an estimate of Ce³⁺'s light (PBEsol ΔSCF and a learned potential's force constants) gives calcium silicon nitride (P212121) an estimated Stokes shift of the Ce³⁺ emission of 0.17 eV and an estimated spectral width of each of the two luminescence bands of trivalent cerium at room temperature of 173 meV.